Computed values

At the PBEsol level, Ca2ZnY (space group P4mm) shows a ρ(300 K) of 92.3 μΩ cm. At the SCAN level, La4PdPtSi6 (space group C2, monoclinic) shows a density of states N(E) averaged over approximately E_F ± 0.4 eV of 0.439 states/eV per atom. According to r2SCAN, orthorhombic MgSiN2 (+1.5% biaxial strain in the (100) plane) has a longest Mg–neighbour distance in the first coordination sphere of 2.149 Å and a (100) out-of-plane strain of -0.989 %. At the HSE06 level, LiCo2GaSe4 (space group I-42m, tetragonal) shows a calculated band-gap energy of 3.21 eV. At the LDA level, Cu2HfAs2 (space group P-3m1, trigonal) shows a calculated band-gap energy of 0.00 eV. According to r2SCAN, BaAg2S2 (space group P-3m1, trigonal) has a B_0 of 56 GPa. At the r²SCAN+rVV10+SOC level, Ta3Nb3S4 (space group Amm2, orthorhombic) shows an excess enthalpy over a mechanical mixture of I4/mmm Nb3S2 and I4/mmm Ta3S2 of 15.24 meV/atom. At the LDA level, Ga2AlP2As (space group Cm, monoclinic) shows a calculated E_g (direct) of 1.581 eV. At the CHGNet 0.3.0 (machine-learned potential) level, SnS2 (space group Fd-3m, cubic) (-1.2% uniaxial strain along [001]) shows a total energy per atom referenced to zero strain of 0.158 meV/atom and a uniaxial stress (tension positive) of -0.185 GPa. According to r²SCAN+rVV10, MnNi2CuN (space group P4/mmm) (remark: not the ground state) has a volume of 10.7 Å³/atom. At the SOGGA level, Ti8ZnPt3 (space group C2/m, monoclinic) shows a density of states N(E) averaged over approximately E_F ± 0.4 eV of 0.757 states/eV per atom and an excess enthalpy over a mechanical mixture of I4/mmm Ti2Pt and I4/mmm Ti2Zn of 0.968 meV/atom. At the r2SCAN level, LaZrCo2 (space group P4/mmm, tetragonal) shows a volume of 18.2 Å³/atom. In the lab, unstrained C (diamond, Fd-3m) shows a highest zone-centre phonon of 1332 cm⁻¹ (single crystal, Raman). At the rVV10 level, C (space group R-3m, rhombohedral) (+3.6% uniaxial strain along [0001], other dimensions held) (remark: doubtful: the k-mesh, or the interpolation on it, may be too coarse; without LO-TO splitting) shows a highest-frequency Γ mode without LO–TO splitting of 1551 cm⁻¹. According to r²SCAN+SOC, TiV5 (space group P-3m1, trigonal) has a density of states N(E) averaged over approximately E_F ± 0.2 eV of 1.670 states/eV per atom. At the r2SCAN level, Cu3In2 (space group P-3m1, trigonal) shows a density of states N(E) averaged over approximately E_F ± 0.2 eV of 0.231 states/eV per atom, a direction-averaged Drude plasma frequency of 6.895 eV, an intraband plasma frequency ω_p (E ∥ ab) of 7.169 eV, a Drude plasma energy ħω_p along the c axis of 6.313 eV, a direction-averaged ρλ of 12.00 10⁻¹⁶ Ω m² and a ρ_0λ within the basal plane of 11.11 10⁻¹⁶ Ω m². According to CAM-B3LYP, RbLiMgS2 (space group I-4m2, tetragonal) (on the lattice of CsLiMgS2) has a calculated E_g (direct) of 7.096 eV. At the PBEsol level, LiSc2In (space group Cmcm, orthorhombic) (remark: doubtful) shows an electron-phonon coupling parameter of 0.184 and an electron mean free path λ (300 K) of 4.710 nm. At the PBEsol+DMFT level, SrHfNiAs2 (space group I-4m2, tetragonal) (on the lattice of SrTiNiAs2) shows a maximum PM-phase persistent d-shell moment of 0.035 μ_B, a maximum short-time (τ = 0) d-shell moment of 0.987 μ_B and a mass enhancement m*/m of 1.230. According to PBEsol, K3Ca2F7 (space group I4/mmm, tetragonal) has a softest optical mode frequency at q = 0 (negative if unstable) of -47.99 cm⁻¹, a relative permittivity ε_r (electronic contribution, averaged over directions) of 2.046, an orientationally averaged refractive index in the long-wavelength limit of 1.431 and a refractive index difference n_e − n_o of 0.004. According to PBEsol, ZrPdAuAl (space group Imm2) has a density of states N(E) averaged over approximately E_F ± 0.4 eV of 0.455 states/eV per atom and a frequency of the highest optical mode at Γ in the computed cell of 241.2 cm⁻¹. At the WC level, cubic antiperovskite Mg3NP shows a calculated E_g (direct) of 1.741 eV. According to CHGNet 0.3.0 (machine-learned potential), Ga4Sb3P (space group P-43m, cubic) (-1.5% uniaxial strain along [111]) has a volume of 26.9 Å³/atom. At the r2SCAN level, Ca4Pd4ZnCd (space group C2/m, monoclinic) shows a ΔE_f of -0.69 eV per atom. At the PBEsol level, orthorhombic Bi2SiO5 (space group Cmc21, orthorhombic) (-3% uniaxial strain along [100], other dimensions held) (remark: without LO-TO splitting) shows a highest-frequency Γ mode without LO–TO splitting of 1013 cm⁻¹. According to PBEsol, MnZn2CoSe4 (space group P-42m) (+0.75% uniaxial strain along [001]) (remark: doubtful; without LO-TO splitting) has a highest-frequency Γ mode without LO–TO splitting of 274 cm⁻¹. At the TASK level, ScGaAl2N4 (space group Cm, monoclinic) shows a hole effective mass (harmonic mean over directions) of 2.005 m_0. According to r2SCAN, Ba2WO5 (space group Pnma) (+1% uniaxial strain along [001]) has a softest optical mode frequency at q = 0 (negative if unstable) of 42.63 cm⁻¹, a relative permittivity ε_r (electronic contribution, averaged over directions) of 4.214 and an orientationally averaged refractive index in the long-wavelength limit of 2.053. Experimentally, C2HgN2S2 (C2/m) at ambient pressure has a volume of 20.12 Å³/atom (diffraction). At the rVV10 level, C2HgN2S2 (space group C2/m, monoclinic) (at 2 GPa) shows a volume of 18.0 Å³/atom. At the optPBE-vdW level, Mg3SrO4 (space group Cmmm, orthorhombic) shows a volume of 11.7 Å³/atom. According to HSE06, IrAl (space group P4/mmm, tetragonal) has a calculated band-gap energy of 0.00 eV. At the mBEEF level, CoPt3 (space group C2/m) (+2.4% biaxial strain in the (001) plane) shows a calculated band-gap energy of 0.00 eV. According to HSE06, Ta4ZnC2P (space group P-6m2, hexagonal) (remark: without LO-TO splitting) has a highest-frequency Γ mode without LO–TO splitting of 675 cm⁻¹.